Computed values

Crystal; Symmetry; Case; lab value; Functional; Remark; Result
Pd; #225; under 3 GPa pressure; Pd (Fm-3m) at ambient pressure: volume = 14.71 Å³/atom (diffraction); PBEsol; -; average volume per atom 14.4 A^3/atom
FeO4; #15; -; -; HSE06; -; calculated band gap 1.58 eV
RbNiRhF6; Imma; -; -; PBE+U; -; "lattice parameter a 7.317 Å; lattice parameter b 7.353 Å; lattice parameter c 10.50 Å"
VNbO4; #119; magnetic ordering: ferromagnetic; -; PBEsol; -; E_f -2.52 eV per atom
Al2AsSb; #156; -3% biaxial strain parallel to (0001); -; PBEsol; -; calculated band gap 0.39 eV
PdNi9Al2; #123; -3% biaxial strain parallel to (001); -; PBE; -; (001) out-of-plane strain 3.651 %
HfNbN2; Cm; -; -; LDA; doubtful: it includes the strain energy of another functional's geometry; E_f -1.78 eV per atom
Ta4AlTe4Se4; #216; -; -; PBE; -; average volume per atom 25.7 A^3/atom
Zn2InAlO5; #194; +2% biaxial strain parallel to (0001); -; MACE-MPA-0 (machine-learned potential); -; "strain energy 6.678 meV/atom; mean biaxial stress (tension positive) 4.335 GPa"
BiSbS2I2; #31; +1.5% strain applied along the [100] axis; -; PBE+D3(BJ); without LO-TO splitting; highest phonon wavenumber at q = 0 (without LO–TO splitting) 310 1/cm
K4AgAuSbP; #8; -; -; SevenNet-0 (machine-learned potential); -; E_f -0.47 eV per atom
Sn4Se3S; #221; using the Pb4Se3S cell parameters; -; MACE-MPA-0 (machine-learned potential); -; "longitudinal acoustic velocity (polycrystalline average) 3.353 km s⁻¹; shear sound speed (polycrystalline) 1.929 km s⁻¹; θD from elastic constants 206.4 K"